Formula  Symmetry  Case  Method  Remark  Result  lab value
Ti3ReCo2  P4/mmm  -  LDA  -  E<sub>f</sub> -0.47 eV atom⁻¹  -
BeCd<sub>3</sub>SeTe<sub>3</sub>  Cm  fixed BeZn<sub>3</sub>SeTe<sub>3</sub> cell  r2SCAN  -  mean clamped-ion dielectric constant 7.426; orientationally averaged refractive index in the long-wavelength limit 2.725  -
ordered Mg<sub>0.4</sub>Hg<sub>0.6</sub>S<sub>0.2</sub>Te<sub>0.8</sub>  R3m  -  r2SCAN  -  lowest zone-centre optic mode frequency (negative when imaginary) 14.81 cm-1  -
BaCu<sub>2</sub>As<sub>2</sub>  P4/mmm  -  PET-MAD-S 1.6 (machine-learned potential)  -  atomic volume 20.9 Å3/atom  -
Ag3As11  Cm  -1% biaxial strain in the (001) plane  MACE-MPA-0 (machine-learned potential)  -  atomic volume 25.4 Å3/atom  -
LaHgO6I  P312  -  r2SCAN  -  atomic volume 15.0 Å3/atom  -
tantalum digermanide  P6<sub>2</sub>22  -  LDA  -  atomic volume 15.5 Å3/atom  volume 15.79 Å³/atom (diffraction)
LiAsF6  C2/m  -  r2SCAN  -  lowest zone-centre optic mode frequency (negative when imaginary) -55.27 cm-1; mean clamped-ion dielectric constant 1.933; orientationally averaged refractive index in the long-wavelength limit 1.390  -
Cd2Zn3STe4  R3m  -  r2SCAN+rVV10  -  atomic volume 28.8 Å3/atom  -
Mg2CdHgTe4  P3m1  -  PBEsol  without LO-TO splitting  highest-frequency Γ mode without LO–TO splitting 263 cm-1  -
Hf<sub>3</sub>Pt<sub>2</sub>SSe<sub>9</sub>  P3m1  +1% [1-100] uniaxial strain  r2SCAN+rVV10  -  lattice parameter a 3.744 Å; cell parameter along the c axis 29.47 Å; mass density 7.789 g/cm3; average nearest-neighbor distance 2.588 Å; shortest Hf–neighbor distance in the first coordination shell 2.550 Å; longest center-to-vertex distance in the Hf coordination polyhedron 2.685 Å  -
SrHN  I4mm  -  optB88-vdW  -  bulk modulus K 60 GPa  -